Calculated properties

1. strontium metasilicate (space group P1̄, triclinic), lutetium incorporated on the strontium sublattice (site 3 of 3), sublattice concentration 1/6: r2SCAN+rVV10 net spin moment of the cell 0.999 μB, largest spin moment on one atom 0.113 μB
2. PbLa₂Cl₂ (space group P3̄m1, trigonal), neutral chlorine monovacancy, periodic cell with 30 atoms: MS0 net spin moment of the cell 1.001 μB, largest spin moment on one atom 0.061 μB
3. AlGa₃P₂As₂ (space group Amm2, orthorhombic), neutral interstitial arsenic, periodic cell with 32 atoms: AK13 net spin moment of the cell 1 μB, largest spin moment on one atom 0.233 μB
4. RuLu₆O₁₂ (space group R3̄, rhombohedral), neutral lithium interstitial, periodic cell with 38 atoms: HSE12s net spin moment of the cell 5 μB, largest spin moment on one atom 2.016 μB
5. rhombohedral BFO (space group R3c, rhombohedral), niobium incorporated on the bismuth sublattice, sublattice concentration 1/8: BEEF-vdW (remark: doubtful: the moment doesn't fit the electron count, so bands are partly filled on this k-mesh) net spin moment of the cell 1.838 μB, largest spin moment on one atom 3.744 μB
6. CoSeBr (space group Pmmn, orthorhombic), neutral antisite cobalt on the selenium sublattice, periodic cell with 24 atoms: HSE06 hybrid DFT net spin moment of the cell 5 μB, largest spin moment on one atom 2.142 μB
7. D019 Fe₃Ge: HSEsol net spin moment of the cell 48.37 μB, largest spin moment on one atom 2.843 μB [measured: ordered moment 2 μB (hexagonal kagome, Mn3Sn type, for Fe)]
8. Ag₂KRb₃Sb₂ (space group Pm, monoclinic), germanium incorporated on the antimony sublattice (site 2 of 2), sublattice concentration 1/8: DFT (PBEsol) net spin moment of the cell 1 μB, largest spin moment on one atom 0.222 μB
9. Hf2Zr2S7Se (space group P3m1), neutral Hf interstitial, 48-atom cell: DFT-LDA (remark: doubtful) net spin moment of the cell 0.000 μB
10. Sn3Pt2S10 (space group P-3m1), neutral Sn interstitial, 45-atom cell: DFT-LDA (remark: doubtful) net spin moment of the cell 0.002 μB
11. CuNa₅O₂S (space group P4/mmm, tetragonal), magnesium incorporated on the copper sublattice, sublattice concentration 1/4: DFT (PBEsol) net spin moment of the cell 0.926 μB, largest spin moment on one atom 0.036 μB
12. Co₃Ir₃Ru (space group P6₃/m, hexagonal), copper incorporated on the ruthenium sublattice, sublattice concentration 1/4: r2SCAN meta-GGA (remark: doubtful) net spin moment of the cell 28.68 μB
13. La₂CaSe₄ (space group P2/m, monoclinic), neutral antisite calcium on the lanthanum sublattice (site 1 of 2), periodic cell with 28 atoms: DFT (PBEsol) (remark: doubtful) net spin moment of the cell 0.428 μB, largest spin moment on one atom 0.072 μB
14. AlAu₂Mn (space group P6₃/mmc, hexagonal), neutral oxygen interstitial, periodic cell with 32 atoms: HSE06 hybrid DFT (remark: doubtful) net spin moment of the cell 35.39 μB
15. ZnCdMg₄O₆ (space group C2/m, monoclinic), neutral magnesium monovacancy (site 1 of 2), periodic cell with 24 atoms: DFT-LDA net spin moment of the cell 1.997 μB, largest spin moment on one atom 0.359 μB
16. orthorhombic zinc germanium nitride (space group Pna2₁, orthorhombic), vanadium incorporated on the germanium sublattice, sublattice concentration 1/8: LAK net spin moment of the cell 1 μB, largest spin moment on one atom 0.967 μB